First-principles data

DFT (LDA) gives HfTiNbVO8 [#6] (remark: doubtful: it includes the strain energy of another functional's geometry) a formation energy from the elements of -3.38 eV atom⁻¹. DFT-PBEsol predicts that Y3Sc2InN6 [#8] has a volume of 13.0 Å³ per atom. DFT-PBEsol predicts that La_Ta in TaIrO4 [#31] (site fraction 1/4) has a lattice parameter a of 3.208 Å, a unit-cell parameter b of 9.449 Å, a c of 4.684 Å, a doped-site bond distance d_avg, averaged over the 6 nearest neighbours of 2.347 Å and a volume change per atom of 5.663 %. Experiment gives TiO2 (rutile, P42/mnm) a shear modulus of 115 GPa (isotropic average) and a Young's modulus of 283 GPa (ceramic). MACE-MPA-0 (machine-learned potential) gives anatase TiO2 a G_VRH of 55.70 GPa, an E_VRH of 151.2 GPa, a single-crystal elastic constant C11 of 287.4 GPa, a single-crystal elastic constant C12 of 160.2 GPa, a single-crystal elastic constant C13 of 137.1 GPa and a single-crystal elastic constant C33 of 190.7 GPa. DFT (LDA) gives Be2TeSe [#8] an average distance from Se to its 4 nearest neighbors of 2.231 Å and an average distance from Te to its 4 nearest neighbors of 2.394 Å. In the lab, Ga2Se3 (Cc) shows a volume of 24.56 Å³/atom (diffraction). PET-OMAD-S+D3(BJ) (machine-learned potential) gives monoclinic Ga2Se3 a volume of 23.0 Å³ per atom. DFT-PBEsol gives the (11-20) surface of Li2NbBiO6 [R-3] (5.2 Å film) a surface formation energy of 0.89 J m⁻². DFT-PBEsol gives a C40 TaGe2(0001) slab (13.5 Å thick) a N(E) within ~0.2 eV of EF of 0.630 states/eV per atom. SevenNet-l3i5 (machine-learned potential) predicts that Al3Ga5Te2Se2S4 [#1] has a bulk modulus of 28 GPa. DFT-PBEsol gives Al_Hf in HfSiO4 [#216] (site fraction 1/4) a lattice parameter a of 8.082 Å, a doped-site bond distance d_avg, averaged over the 4 nearest neighbours of 1.748 Å and a volume change per atom of -4.263 %. DFT-PBE gives an Al5InN6(10-10) slab [#157] (9.6 Å thick) a surface formation energy of 2.07 J m⁻². r2SCAN+D3(BJ) predicts that an atomically thin sheet of γ-In2S3 (thickness of 3 layers) has an electron affinity (EA) of 6.02 eV. WC predicts that InGaBi2 [#115] has a N(E) within ~0.4 eV of EF of 0.345 states/eV per atom. DFT-r2SCAN gives a rutile VO2(001) slab (4.3 Å thick) (remark: doubtful: it includes the strain energy of another functional's geometry) a surface formation energy of 1.77 J m⁻². optB88-vdW gives neutral Mg_Zn in MgZnO2 [#156] (relative to the pure elements, supercell of 36 atoms) (remark: doubtful: it includes the strain energy of another functional's geometry) an energy of formation of -2.68 eV. DFT-r2SCAN gives neutral V_Se (site 2 of 3) in SnGe3SSe3 [#160] (relative to the pure elements, supercell of 32 atoms) an energy of formation of 2.39 eV. MACE-MPA-0+D3(BJ) (machine-learned potential) predicts that a sheet of 1T-SnSe2 [P-3m1] (1 layer) has a cleavage energy of 0.39 J m⁻². PET-MAD-S 1.6 (machine-learned potential) predicts that Si3CGe2 [#44] has a formation energy from the elements of 0.16 eV atom⁻¹. DFT-PBEsol predicts that a C7Si(11-20) slab [#156] (5.3 Å thick) has a work function of 4.50 eV. BLYP predicts that a Bi-I(10-11) slab (7.5 Å thick) has a N(E) within ~0.2 eV of EF of 0.177 states/eV per atom. DFT-PBEsol gives Ta3VNb2N6 [#157] a ρ of 10.89 g/cm3, a mean NN distance of 2.033 Å, a lattice parameter a of 5.139 Å, a c of 5.756 Å, an average distance from Ta to its 3 nearest neighbors of 2.100 Å and an average distance from V to its 3 nearest neighbors of 1.938 Å. DFT-r2SCAN predicts that CdPbSTe [#160] has a volume of 27.2 Å³ per atom. SevenNet-l3i5 (machine-learned potential) gives Na2Ta2S5O [#139] a volume of 20.6 Å³ per atom. rev-vdW-DF2 predicts that Mn2SeTe [#99] has a formation energy from the elements of -0.17 eV atom⁻¹.